First-principles data

formula; symmetry; system; lab value; functional; remark; result
GaAl3N2P2; Pm, monoclinic; -; -; GGA-PBE; doubtful; "mean electronic relative permittivity 7.930; long-wavelength refractive index (mean over directions) 2.816"
rock-salt NaBr; Fm-3m; -; electronic permittivity 2.6 (rocksalt, long-wavelength electronic), refractive index 1.6412 (B1, at 589 nm); GGA-PBEsol; -; "mean electronic relative permittivity 2.938; long-wavelength refractive index (mean over directions) 1.714; birefringence (extraordinary less ordinary index) 0.000"
ordered GaP0.5As0.5; P-4m2, tetragonal; +2.25% shear strain between [110] and [001]; -; GGA-PBE; doubtful; "mean electronic relative permittivity 12.86; long-wavelength refractive index (mean over directions) 3.586"
MgHgZnS3; P3m1, trigonal; -0.8% biaxial strain in the (0001) plane; -; GGA-PBEsol; doubtful; "mean electronic relative permittivity 6.487; long-wavelength refractive index (mean over directions) 2.547"
GaP; R-3m; -0.8% biaxial strain in the (10-10) plane; unstrained GaP (F-43m): electronic permittivity 9.1 (300 K), refractive index 3.2 (298 K); GGA-PBE; doubtful; "mean electronic relative permittivity 12.47; long-wavelength refractive index (mean over directions) 3.532"
InBN2; P3m1; -; -; GGA-PBEsol; doubtful; "mean electronic relative permittivity 8.026; long-wavelength refractive index (mean over directions) 2.833"
spinel zirconium(IV) nitride; -; -; Zr3N4 (phase not stated): refractive index 3.2; r2SCAN+D3(BJ); doubtful; "mean electronic relative permittivity 8.963; long-wavelength refractive index (mean over directions) 2.994"
MgZn2Se3; P3m1; on the lattice of MgZn2S3; -; GGA-PBEsol; -; "mean electronic relative permittivity 6.320; long-wavelength refractive index (mean over directions) 2.514"
zinc selenide; -; -; electronic permittivity 5.9; GGA-PBEsol; doubtful; mean electronic relative permittivity 7.429
Cd3S2Se; P3m1, trigonal; -; -; GGA-PBEsol; doubtful; "mean electronic relative permittivity 7.041; long-wavelength refractive index (mean over directions) 2.654"
tetragonal barium titanate; -; -; electronic permittivity 5.8 (from n squared), refractive index 2.4 (average index), size of the birefringence 0.097 (single crystal, at 450 nm); GGA-PBEsol; -; "mean electronic relative permittivity 5.880; long-wavelength refractive index (mean over directions) 2.425; birefringence (extraordinary less ordinary index) -0.218"
B1 rubidium bromide; -; -; electronic permittivity 2.34 (298 K), refractive index 1.553 (single crystal, at 589 nm, 298 K); GGA-PBEsol; -; "mean electronic relative permittivity 2.589; long-wavelength refractive index (mean over directions) 1.609; birefringence (extraordinary less ordinary index) 0.000"
ordered Hf0.5Zr0.5S2; P2/m, monoclinic; -; -; PBE+D3(BJ); doubtful; "mean electronic relative permittivity 9.598; long-wavelength refractive index (mean over directions) 3.098"
CdZnSeTe; R3m; -; -; GGA-PBEsol; doubtful; "mean electronic relative permittivity 8.703; long-wavelength refractive index (mean over directions) 2.950"
Y2ScInN4; R3m, rhombohedral; -4.5% biaxial strain in the (0001) plane, other dimensions held; -; GGA-PBEsol; doubtful; "mean electronic relative permittivity 11.20; long-wavelength refractive index (mean over directions) 3.347"
WSSe; Pm, monoclinic; -; -; PBE+D3(BJ); doubtful; "mean electronic relative permittivity 12.40; long-wavelength refractive index (mean over directions) 3.521"
Ba2PCl; R-3m, rhombohedral; -1.6% uniaxial strain along [11-20]; -; GGA-PBEsol; doubtful; "mean electronic relative permittivity 5.941; long-wavelength refractive index (mean over directions) 2.437"
zinc-blende germanium carbide; -; +3% biaxial strain in the (001) plane; -; LDA; -; "mean electronic relative permittivity 8.240; long-wavelength refractive index (mean over directions) 2.870; birefringence (extraordinary less ordinary index) -0.080"
wurtzite cadmium sulfide; P63mc, hexagonal; -2.4% biaxial strain in the (0001) plane; unstrained CdS (P63mc): electronic permittivity 5.2, refractive index 2.34 (at 1064 nm); GGA-PBE; doubtful; "mean electronic relative permittivity 6.132; long-wavelength refractive index (mean over directions) 2.476"
Al3BN4; P-43m, cubic; +1.2% biaxial strain in the (001) plane; -; GGA-PBE; -; "mean electronic relative permittivity 4.862; long-wavelength refractive index (mean over directions) 2.205; birefringence (extraordinary less ordinary index) 0.000"
Li2Be2SiS; P4mm, tetragonal; -; -; RPBE; doubtful; mean electronic relative permittivity 9.615
K2CuAs; Cmcm, orthorhombic; -; -; GGA-PBE; doubtful; "mean electronic relative permittivity 6.606; long-wavelength refractive index (mean over directions) 2.570"
Al3AsSb2; I-4m2; -; -; GGA-PBEsol; doubtful; "mean electronic relative permittivity 11.63; long-wavelength refractive index (mean over directions) 3.410"
potassium iodide; Pm-3m, cubic; -; KI (cubic, Fm-3m): electronic permittivity 2.7, refractive index 1.667 (at 589 nm); GGA-PBEsol; -; "mean electronic relative permittivity 3.399; long-wavelength refractive index (mean over directions) 1.844; birefringence (extraordinary less ordinary index) 0.000"